{"compound": "WPt2Al4", "space_group": "R-3m", "method": "r²SCAN", "C33 [GPa]": 290.3, "C44 [GPa]": 70.38, "Voigt-Reuss-Hill Poisson ratio ν_VRH": 0.315, "speed of sound (longitudinal, polycrystalline) [km/s]": 5.116, "transverse sound velocity vt of the polycrystalline aggregate [km/s]": 2.659, "elastic-constant Debye temperature TD [K]": 354.4}
{"compound": "Hf4Si2CP", "space_group": "P-3m1, trigonal", "method": "r²SCAN", "C33 [GPa]": 225.2, "C44 [GPa]": 130.2, "Voigt-Reuss-Hill Poisson ratio ν_VRH": 0.339, "speed of sound (longitudinal, polycrystalline) [km/s]": 4.739, "transverse sound velocity vt of the polycrystalline aggregate [km/s]": 2.337, "elastic-constant Debye temperature TD [K]": 304.3}
{"compound": "SbI3", "space_group": "P-31m, trigonal", "system": "constrained to the RuI3 lattice", "method": "r²SCAN+rVV10", "C33 [GPa]": 83.52, "C44 [GPa]": 23.83, "Voigt-Reuss-Hill Poisson ratio ν_VRH": 0.337}
{"compound": "YZrTaO6", "space_group": "P-31c, trigonal", "method": "PBEsol", "C33 [GPa]": 165.5, "C44 [GPa]": 79.68, "Voigt-Reuss-Hill Poisson ratio ν_VRH": 0.296, "speed of sound (longitudinal, polycrystalline) [km/s]": 6.314, "transverse sound velocity vt of the polycrystalline aggregate [km/s]": 3.399, "elastic-constant Debye temperature TD [K]": 479.3}
{"compound": "chalcopyrite CuInTe2", "expt.": "Poisson's ratio = 0.313, longitudinal speed of sound = 3.516 km/s (polycrystal, 295 K, ultrasonic pulse-echo), transverse speed of sound = 1.85 km/s (at room temperature, by ultrasonic pulse-echo, on a polycrystal), Debye temperature = 195 K (chalcopyrite)", "method": "r²SCAN", "C33 [GPa]": 67.19, "C44 [GPa]": 29.62, "Voigt-Reuss-Hill Poisson ratio ν_VRH": 0.308, "speed of sound (longitudinal, polycrystalline) [km/s]": 3.627, "transverse sound velocity vt of the polycrystalline aggregate [km/s]": 1.911, "elastic-constant Debye temperature TD [K]": 204.0}
{"compound": "MgPt5Sn", "space_group": "P4/mmm, tetragonal", "method": "PBEsol", "C33 [GPa]": 257.2, "C44 [GPa]": 83.74, "Voigt-Reuss-Hill Poisson ratio ν_VRH": 0.325, "speed of sound (longitudinal, polycrystalline) [km/s]": 4.270, "transverse sound velocity vt of the polycrystalline aggregate [km/s]": 2.172, "elastic-constant Debye temperature TD [K]": 283.2}
{"compound": "Mg2Cd3Se5", "space_group": "I-4m2, tetragonal", "method": "PBEsol", "C33 [GPa]": 59.41, "C44 [GPa]": 21.96, "Voigt-Reuss-Hill Poisson ratio ν_VRH": 0.362, "speed of sound (longitudinal, polycrystalline) [km/s]": 3.843, "transverse sound velocity vt of the polycrystalline aggregate [km/s]": 1.785, "elastic-constant Debye temperature TD [K]": 198.8}
{"compound": "La2Ni3MnGe4", "space_group": "P-4m2, tetragonal", "method": "r²SCAN", "C33 [GPa]": 158.1, "C44 [GPa]": 70.39, "largest on-site spin moment [μB]": 3.818, "Voigt-Reuss-Hill Poisson ratio ν_VRH": 0.283, "speed of sound (longitudinal, polycrystalline) [km/s]": 4.910, "transverse sound velocity vt of the polycrystalline aggregate [km/s]": 2.702}
{"compound": "MgZrBi", "space_group": "P4/nmm, tetragonal", "method": "PBEsol", "C33 [GPa]": 141.2, "C44 [GPa]": 25.03, "Voigt-Reuss-Hill Poisson ratio ν_VRH": 0.284, "speed of sound (longitudinal, polycrystalline) [km/s]": 3.866, "transverse sound velocity vt of the polycrystalline aggregate [km/s]": 2.122, "elastic-constant Debye temperature TD [K]": 244.7}
{"compound": "PdPtAuZn", "space_group": "I4/mmm, tetragonal", "method": "r²SCAN", "C33 [GPa]": 202.6, "C44 [GPa]": 77.79, "Voigt-Reuss-Hill Poisson ratio ν_VRH": 0.385, "speed of sound (longitudinal, polycrystalline) [km/s]": 3.944, "transverse sound velocity vt of the polycrystalline aggregate [km/s]": 1.708, "elastic-constant Debye temperature TD [K]": 232.1}
{"compound": "Hg3Mg3SSe5", "space_group": "P3m1", "method": "r²SCAN", "C33 [GPa]": 81.14, "C44 [GPa]": 13.38, "Voigt-Reuss-Hill Poisson ratio ν_VRH": 0.363, "speed of sound (longitudinal, polycrystalline) [km/s]": 3.587, "transverse sound velocity vt of the polycrystalline aggregate [km/s]": 1.665, "elastic-constant Debye temperature TD [K]": 185.3}
{"compound": "SrPd2CdAl", "space_group": "I-4m2", "system": "on the lattice of SrPd2GaAl", "method": "r²SCAN", "C33 [GPa]": 148.2, "C44 [GPa]": 27.84, "Voigt-Reuss-Hill Poisson ratio ν_VRH": 0.400, "speed of sound (longitudinal, polycrystalline) [km/s]": 4.271, "transverse sound velocity vt of the polycrystalline aggregate [km/s]": 1.742, "elastic-constant Debye temperature TD [K]": 215.7}
{"compound": "Lu2CrAlO6", "space_group": "P4/mmm, tetragonal", "method": "r²SCAN", "remark": "not the ground state", "C33 [GPa]": 454.4, "C44 [GPa]": 100.0, "largest on-site spin moment [μB]": 2.393, "Voigt-Reuss-Hill Poisson ratio ν_VRH": 0.261, "speed of sound (longitudinal, polycrystalline) [km/s]": 6.770, "transverse sound velocity vt of the polycrystalline aggregate [km/s]": 3.849}
{"compound": "RhPdAs", "space_group": "P4/nmm, tetragonal", "method": "PBEsol", "C33 [GPa]": 332.3, "C44 [GPa]": 6.22, "Voigt-Reuss-Hill Poisson ratio ν_VRH": 0.422, "speed of sound (longitudinal, polycrystalline) [km/s]": 4.626, "transverse sound velocity vt of the polycrystalline aggregate [km/s]": 1.694, "elastic-constant Debye temperature TD [K]": 231.3}
{"compound": "InScN2", "space_group": "P-3m1, trigonal", "method": "r²SCAN", "C33 [GPa]": 243.9, "C44 [GPa]": 106.9, "Voigt-Reuss-Hill Poisson ratio ν_VRH": 0.321, "speed of sound (longitudinal, polycrystalline) [km/s]": 6.662, "transverse sound velocity vt of the polycrystalline aggregate [km/s]": 3.421, "elastic-constant Debye temperature TD [K]": 472.6}
{"compound": "Ti5Mo4", "space_group": "P-3m1, trigonal", "method": "r²SCAN", "C33 [GPa]": 259.8, "C44 [GPa]": 42.06, "Voigt-Reuss-Hill Poisson ratio ν_VRH": 0.369, "speed of sound (longitudinal, polycrystalline) [km/s]": 5.587, "transverse sound velocity vt of the polycrystalline aggregate [km/s]": 2.546, "elastic-constant Debye temperature TD [K]": 338.5}
{"compound": "LaRhAl4Si2", "space_group": "P4/mmm, tetragonal", "expt.": "Debye temperature = 391 K (calorimetric, T^3 term of the heat capacity below 7 K)", "method": "PBEsol", "C33 [GPa]": 184.1, "C44 [GPa]": 69.12, "Voigt-Reuss-Hill Poisson ratio ν_VRH": 0.286, "speed of sound (longitudinal, polycrystalline) [km/s]": 6.146, "transverse sound velocity vt of the polycrystalline aggregate [km/s]": 3.363, "elastic-constant Debye temperature TD [K]": 427.1}
{"compound": "ScRuAl5", "space_group": "P4/mmm, tetragonal", "method": "PBEsol", "C33 [GPa]": 184.4, "C44 [GPa]": 80.92, "Voigt-Reuss-Hill Poisson ratio ν_VRH": 0.238, "speed of sound (longitudinal, polycrystalline) [km/s]": 7.052, "transverse sound velocity vt of the polycrystalline aggregate [km/s]": 4.134, "elastic-constant Debye temperature TD [K]": 532.9}
{"compound": "Mg4Sc5Ni", "space_group": "P4/mmm, tetragonal", "method": "LDA", "C33 [GPa]": 62.97, "C44 [GPa]": 50.98, "Voigt-Reuss-Hill Poisson ratio ν_VRH": 0.304, "speed of sound (longitudinal, polycrystalline) [km/s]": 5.583, "transverse sound velocity vt of the polycrystalline aggregate [km/s]": 2.963, "elastic-constant Debye temperature TD [K]": 360.8}
{"compound": "Cs2LiRhF6", "space_group": "P-3m1, trigonal", "method": "PBEsol", "C33 [GPa]": 63.27, "C44 [GPa]": 4.11, "Voigt-Reuss-Hill Poisson ratio ν_VRH": 0.335}
{"compound": "Li6AsP", "space_group": "P-6m2, hexagonal", "method": "LDA", "C33 [GPa]": 107.9, "C44 [GPa]": 25.30, "Voigt-Reuss-Hill Poisson ratio ν_VRH": 0.167, "speed of sound (longitudinal, polycrystalline) [km/s]": 6.508, "transverse sound velocity vt of the polycrystalline aggregate [km/s]": 4.116, "elastic-constant Debye temperature TD [K]": 552.8}
{"compound": "Fe2Al2Si", "space_group": "P-3m1, trigonal", "method": "HSE06", "C33 [GPa]": 320.1, "C44 [GPa]": 88.43, "Voigt-Reuss-Hill Poisson ratio ν_VRH": 0.303, "speed of sound (longitudinal, polycrystalline) [km/s]": 7.541, "transverse sound velocity vt of the polycrystalline aggregate [km/s]": 4.007, "elastic-constant Debye temperature TD [K]": 571.7}
{"compound": "BiSF", "space_group": "P63mc", "system": "on the lattice of BiSeF", "method": "optB88-vdW", "C33 [GPa]": 9.57, "C44 [GPa]": 6.84, "Voigt-Reuss-Hill Poisson ratio ν_VRH": 0.274, "speed of sound (longitudinal, polycrystalline) [km/s]": 2.404, "transverse sound velocity vt of the polycrystalline aggregate [km/s]": 1.342, "elastic-constant Debye temperature TD [K]": 153.5}
{"compound": "Ti4CdSiC2", "space_group": "P-6m2, hexagonal", "method": "PBEsol", "C33 [GPa]": 272.6, "C44 [GPa]": 77.95, "Voigt-Reuss-Hill Poisson ratio ν_VRH": 0.239, "speed of sound (longitudinal, polycrystalline) [km/s]": 7.073, "transverse sound velocity vt of the polycrystalline aggregate [km/s]": 4.141, "elastic-constant Debye temperature TD [K]": 573.3}
{"compound": "LiSc4Ru2", "space_group": "R-3m, rhombohedral", "method": "HISS", "C33 [GPa]": 135.5, "C44 [GPa]": 37.47, "Voigt-Reuss-Hill Poisson ratio ν_VRH": 0.399, "speed of sound (longitudinal, polycrystalline) [km/s]": 5.034, "transverse sound velocity vt of the polycrystalline aggregate [km/s]": 2.068, "elastic-constant Debye temperature TD [K]": 261.7}
{"compound": "Ti2Sn", "space_group": "P63/mmc, hexagonal", "method": "PBEsol", "C33 [GPa]": 268.8, "C44 [GPa]": 54.30, "Voigt-Reuss-Hill Poisson ratio ν_VRH": 0.280, "speed of sound (longitudinal, polycrystalline) [km/s]": 5.620, "transverse sound velocity vt of the polycrystalline aggregate [km/s]": 3.108, "elastic-constant Debye temperature TD [K]": 395.7}
{"compound": "KInCl3", "space_group": "R-3, rhombohedral", "method": "LDA", "C33 [GPa]": 19.15, "C44 [GPa]": 3.75, "Voigt-Reuss-Hill Poisson ratio ν_VRH": 0.415, "speed of sound (longitudinal, polycrystalline) [km/s]": 3.051, "transverse sound velocity vt of the polycrystalline aggregate [km/s]": 1.164, "elastic-constant Debye temperature TD [K]": 128.9}
{"compound": "Hf4Sb2AsP", "space_group": "P-3m1, trigonal", "method": "PBEsol", "C33 [GPa]": 203.2, "C44 [GPa]": 122.9, "Voigt-Reuss-Hill Poisson ratio ν_VRH": 0.272, "speed of sound (longitudinal, polycrystalline) [km/s]": 4.509, "transverse sound velocity vt of the polycrystalline aggregate [km/s]": 2.525, "elastic-constant Debye temperature TD [K]": 305.5}
{"compound": "GaAl4N2As3", "space_group": "I-4m2", "method": "r²SCAN", "C33 [GPa]": 148.3, "C44 [GPa]": 69.10, "Voigt-Reuss-Hill Poisson ratio ν_VRH": 0.267, "estimated Vickers hardness (empirical correlation) [GPa]": 9.022, "speed of sound (longitudinal, polycrystalline) [km/s]": 6.717, "transverse sound velocity vt of the polycrystalline aggregate [km/s]": 3.788}
{"compound": "Sc2In3YN6", "space_group": "P3m1, trigonal", "method": "r²SCAN", "C33 [GPa]": 363.4, "C44 [GPa]": 93.65, "Voigt-Reuss-Hill Poisson ratio ν_VRH": 0.254, "speed of sound (longitudinal, polycrystalline) [km/s]": 7.125, "transverse sound velocity vt of the polycrystalline aggregate [km/s]": 4.090, "elastic-constant Debye temperature TD [K]": 581.4}
{"compound": "LiAgC2", "space_group": "P-6m2, hexagonal", "method": "r²SCAN", "C33 [GPa]": 411.8, "C44 [GPa]": 2.97, "Voigt-Reuss-Hill Poisson ratio ν_VRH": 0.310}
{"compound": "Ag4Cu3Al", "space_group": "I4/mmm", "method": "r²SCAN", "C33 [GPa]": 133.3, "C44 [GPa]": 64.78, "Voigt-Reuss-Hill Poisson ratio ν_VRH": 0.377, "speed of sound (longitudinal, polycrystalline) [km/s]": 4.298, "transverse sound velocity vt of the polycrystalline aggregate [km/s]": 1.913, "elastic-constant Debye temperature TD [K]": 261.9}